DFT results

## tantalum (#229), uniaxial strain ∥ [111]: +1.2%
DFT (PBEsol) results
phonon-limited basal-plane resistivity at 300 K: 12.95 micro-ohm cm
phonon resistivity ρ_ph parallel to c at T = 300 K: 12.93 micro-ohm cm
λ: 0.968
mean free path of electrons at 300 K: 3.563 nm
lab value: unstrained Ta (Im-3m): resistivity = 12.6 μΩ cm (273 K), electron–phonon coupling constant = 0.65 (empirical value); unstrained Ta (body-centered cubic, Im-3m): resistivity = 13.5 μΩ cm (293 K)

## TiNi2Si2 (#69)
DFT (PBEsol) results
V/N: 12.6 Å³/atom

## magnesium metastannate (#155)
mBJ results
calculated E_g: 3.99 eV
lab value: MgSnO3 (phase not stated): optical gap = 3.38 eV (film, direct allowed, spray-deposited from 1:1 Mg:Sn solution, annealed at 500 C, Tauc plot)

## BaAl2C2 (P-3m1)
DFT (PBEsol) results
density of states N(E) averaged over approximately E_F ± 0.2 eV: 0.298 states/eV per atom
G_Hill: 83.27 GPa
E_VRH: 200.0 GPa
single-crystal elastic constant C11: 219.7 GPa
single-crystal elastic constant C12: 52.31 GPa
single-crystal elastic constant C13: 50.92 GPa

## Ti8Al2BiSb (#2)
HISS results
density of states N(E) averaged over approximately E_F ± 0.4 eV: 0.561 states/eV per atom
ΔE_mix vs. C2/m Ti4AlSb and C2/m Ti4AlBi: 1.645 meV per atom

## CaRe2O8 (P-3m1), on the lattice of CaMn2O8
rVV10 results
remark: without LO-TO splitting
top zone-centre optical mode: 1009 cm^-1

## LuGaSe2 (#6)
WC results
calculated min. direct gap: 0.259 eV

## MgAg2Cu (#139), (110) plane strained biaxially by -2.4%
r2SCAN meta-GGA results
lowest Γ-point phonon frequency excluding acoustic modes (imaginary reported as negative): 95.18 cm^-1

## Sc3InGa2N6 (P3m1)
PET-OMAD-S (machine-learned potential) results
single-crystal elastic constant C44: 98.82 GPa
Poisson's ratio from the Hill-averaged bulk and shear moduli: 0.252
speed of sound (longitudinal, polycrystalline): 7.636 km/s
S-wave velocity of the polycrystalline material: 4.397 km/s
Debye temperature from elastic wave velocities: 657.5 K

## Cs2VMnF6 (#225), cell parameters taken from Rb2VMnF6
HLE16 results
calculated E_g: 1.81 eV

## SrNiSO6 (P312)
HLE16 results
m_e*: 2.88 mₑ

## CdHg3Te4 (#38), [001]–[100] shear strain: +3.6%
r2SCAN meta-GGA results
lowest Γ-point phonon frequency excluding acoustic modes (imaginary reported as negative): 16.58 cm^-1

## Ga4PAs2N (#38)
GFN1-xTB (tight binding) results
V/N: 20.7 Å³/atom

## yttrium orthoaluminate (#155)
PET-OMAD-S (machine-learned potential) results
G_Hill: 81.00 GPa
E_VRH: 211.8 GPa
single-crystal elastic constant C11: 318.6 GPa
single-crystal elastic constant C12: 155.6 GPa
single-crystal elastic constant C13: 120.8 GPa
single-crystal elastic constant C33: 241.5 GPa

## NaBaSF (#129)
HLE16 results
average electronic part of the relative permittivity: 3.043
directionally averaged long-wavelength refractive index: 1.744
Δn (n_e − n_o): -0.086

## Cd3SSe2 (#157)
PET-MAD-S 1.6 (machine-learned potential) results
V/N: 27.6 Å³/atom